DFT results

With r2SCAN+rVV10, we obtain for Tl2CdSnTe4 in I-42m a cell volume per atom of 33 Å³/atom. Measurements on it find a volume of 32.02 Å³/atom (175 K, diffraction).
With r2SCAN+rVV10, we obtain for AgCd₂AlSe₂S₂ in Cm a cell volume per atom of 24 Å³/atom.
Calculations on SnF3 in Fm-3m with HSE06 yield a cell volume per atom of 21 Å³/atom.
With r²SCAN, we obtain for PtInGe in P4/nmm a cell volume per atom of 20 Å³/atom.
Calculations on CrB-type ScSi in Cmcm with r²SCAN yield a cell volume per atom of 18 Å³/atom.
Calculations on Ag₂SnSe₂S in Cmc2₁ with HSE06+D3 yield a cell volume per atom of 25 Å³/atom.
Calculations on CoV₂S₄ in C2/m with r²SCAN yield a cell volume per atom of 16 Å³/atom.
Calculations on Ba4CaCu2O6(CO3) in Cmm2 with r2SCAN+U+rVV10 yield a cell volume per atom of 16 Å³/atom.
Calculations on ScHBr₂ in P6₃/mmc with HSE06+D3 yield a cell volume per atom of 18 Å³/atom.
With HSE06, we obtain for BaCu2S2 in Pnma a cell volume per atom of 20 Å³/atom. As measured, it has a volume of 19.67 Å³/atom (diffraction).
With OFR2, we obtain for MgTi₃Ni₄ in R-3m a cell volume per atom of 13 Å³/atom.
With r²SCAN, we obtain for Sc₆Sb₅Te in C2/m a cell volume per atom of 25 Å³/atom.
With r²SCAN, we obtain for Sr₂Ir₂CuSi₃ in Amm2 a cell volume per atom of 19 Å³/atom.
With r²SCAN, we obtain for AgScSeS in P3m1 a cell volume per atom of 22 Å³/atom.
With r²SCAN, we obtain for Ba₂S in P4/nmm a cell volume per atom of 44 Å³/atom.
Calculations on Sc₄Ti₃O₁₂ in P-1 with r²SCAN yield a cell volume per atom of 11 Å³/atom.
With r2SCAN+rVV10, we obtain for K2SnAs2S6 in P-3 a cell volume per atom of 25 Å³/atom. In experiments on it, the volume is 25.59 Å³/atom (293 K, diffraction).
With r²SCAN, we obtain for YSc₂Zn in Pnma a cell volume per atom of 24 Å³/atom.
With r2SCAN+rVV10, we obtain for K2SnTe2 in Cmc21 a cell volume per atom of 38 Å³/atom.
Calculations on Sn₂O(PO₄)₂ in C2/m with r²SCAN yield a cell volume per atom of 12 Å³/atom.
With r²SCAN, we obtain for Ca₂CdAs₂ in Cmc2₁ a cell volume per atom of 25 Å³/atom. Experimentally, Ca2CdAs2 (Cmc21) has a volume of 25.44 Å³/atom (296 K, diffraction).
With r2SCAN+rVV10, we obtain for CaBr₂·2H₂O in Pbcn a cell volume per atom of 16 Å³/atom.
Calculations on BaCuP in P6₃/mmc with r²SCAN yield a cell volume per atom of 23 Å³/atom.
Calculations on AgNiF₆ in P-1 with r²SCAN yield a cell volume per atom of 12 Å³/atom.